According to r2SCAN, ScCu4In in F-43m has an E_form of -0.30 eV atom⁻¹. At the r2SCAN level, Ce₃CBi in No. 221 shows an E_form of -0.63 eV atom⁻¹. At the r2SCAN+rVV10 level, AgBiSBr₂ in No. 63 shows an E_form of -0.57 eV atom⁻¹. At the r2SCAN level, AgMgScF₆ in No. 163 shows an E_form of -3.38 eV atom⁻¹. According to r2SCAN, Ni₂ZrSi in No. 63 has an E_form of -0.74 eV atom⁻¹. According to r2SCAN, U₂O₂Se in No. 164 has an E_form of -2.89 eV atom⁻¹. According to r2SCAN, AuHf₄N₃ in No. 194 has an E_form of -1.53 eV atom⁻¹. According to r2SCAN, CaScNi₂Ge₂ in No. 164 has an E_form of -0.72 eV atom⁻¹. At the r2SCAN level, Tutton salt K₂Zn(SeO₄)₂·6H₂O shows an E_form of -1.18 eV atom⁻¹. According to r2SCAN, Zr₂VAuN in No. 123 has an E_form of -1.04 eV atom⁻¹. At the r2SCAN level, Zr3Ru3SiP2 in P-62m shows an E_form of -1.19 eV atom⁻¹. At the r2SCAN level, Mg₂HfTiRh₄ in No. 123 shows an E_form of -0.86 eV atom⁻¹. According to r2SCAN, SrLaAlS₄ in No. 11 has an E_form of -2.08 eV atom⁻¹. According to r2SCAN+rVV10, C₁₃H₁₅Cl₄N₃O₂Sn in No. 2 has an E_form of -0.35 eV atom⁻¹. At the r2SCAN+U level, Li₃Fe₂GaO₆ in No. 164 shows an E_form of -2.03 eV atom⁻¹. At the r2SCAN+U level, NaV(AsO₄)(CO₃) in No. 4 shows an E_form of -1.82 eV atom⁻¹. According to r2SCAN, TlPuHF₆ in No. 1 has an E_form of -2.92 eV atom⁻¹. At the r2SCAN level, Y₇Ni₂Zn in No. 127 shows an E_form of -0.23 eV atom⁻¹. According to r2SCAN, NbMn₂ in No. 227 has an E_form of 0.00 eV atom⁻¹. In experiments on NbMn2 (P63/mmc), the formation enthalpy is -45.2 kJ/mol (at 298 K, by drop calorimetry). At the r2SCAN level, FeIrS₄ in No. 14 shows an E_form of -0.44 eV atom⁻¹. At the r2SCAN level, CaCu₂Sn₂ in No. 12 shows an E_form of -0.34 eV atom⁻¹. According to r2SCAN+rVV10, Ba₈RhAu₂ in No. 12 has an E_form of -0.34 eV atom⁻¹. According to r2SCAN+rVV10, Nb₂SiTe₄ in No. 14 has an E_form of -0.57 eV atom⁻¹. At the r2SCAN level, Pr₃Os₂O₁₀ in No. 12 shows an E_form of -2.46 eV atom⁻¹.